Simulation summary

| Compound | Space group | Theory | Remark | Result | lab value |
|---|---|---|---|---|---|
| tetragonal I3 Sb4 Sr4 | #139 | r²SCAN, from the optical spectrum | - | free-carrier plasma energy 4.80 eV | - |
| tetragonal Br6 Cs2 Mo1 | #139 | r²SCAN+rVV10 | - | volume per atom 33.5 Å^3/atom | - |
| trigonal Au2 Br6 Pt1 | #162 | rev-vdW-DF2 | - | formation enthalpy -0.08 eV per atom | - |
| hexagonal C1 F1 Hg1 K1 O3 | #174 | r²SCAN | - | r2SCAN-calculated ε_inf 2.93 | - |
| trigonal Cd1 Mg2 P2 | #164 | r²SCAN | - | ρ 3.66 g/cm^3; ΔE vs. competing phases 79 meV per atom; E_coh 2.77 eV per atom | - |
| K2SnH6 | Fm-3m | r²SCAN+rVV10 | - | formation enthalpy -0.07 eV per atom | - |
| orthorhombic bismuth thiobromide (BiSBr) | #59 | r²SCAN+rVV10 | - | formation enthalpy -0.54 eV per atom | BiSBr (Pnma): formation enthalpy = -0.5811 eV/atom (powder, 298 K, decomposition pressure measurements) |
| monoclinic N2 Na1 Ta1 | #8 | r²SCAN | - | net magnetization 0.00 μB/atom | - |
| rhombohedral F6 Li3 Mo1 | #146 | r²SCAN+U | the magnetic order is undecided | maximum local magnetic moment 1.75 Bohr magnetons; magnetization 0.33 T; energy advantage of parallel spin alignment over the best alternative arrangement 0.0 meV per magnetic atom | - |
| orthorhombic K1 Se1 Tl1 | #62 | r²SCAN | - | max(⟨me*⟩, ⟨mh*⟩) 0.63 m_e | - |
| SrCoP | P63/mmc | r²SCAN | - | formation enthalpy -0.70 eV per atom | - |
| cubic perovskite KPaO3 | - | an independent-particle absorption spectrum (r²SCAN, shifted to HSE06's gap) | - | electronic contribution to the relative permittivity at the independent-particle level 3.65; Abbe value 37.5; spread of the absorption onset energy E_onset between polarisations 0.00 eV; linear absorption coefficient at a wavelength of 240 nm 0.00 per μm; calculated absorption onset relative to the band gap 0.80 eV | - |
| tetragonal Ba2 F6 Mg1 | #139 | r²SCAN | - | volume per atom 14.8 Å^3/atom | - |
| orthorhombic Ba1 K1 O4 V1 | #62 | r²SCAN | - | volume per atom 17.0 Å^3/atom | volume = 16.99 Å³/atom (diffraction) |
| CaIn2Sn | P4/mmm | GGA-PBEsol | - | ρ 6.39 g/cm^3; electronic density of states at the Fermi level N(EF) 0.45 per eV per atom | - |
| tetragonal Au1 Cl3 Cs1 | #127 | rev-vdW-DF2 | - | formation enthalpy -1.20 eV per atom | - |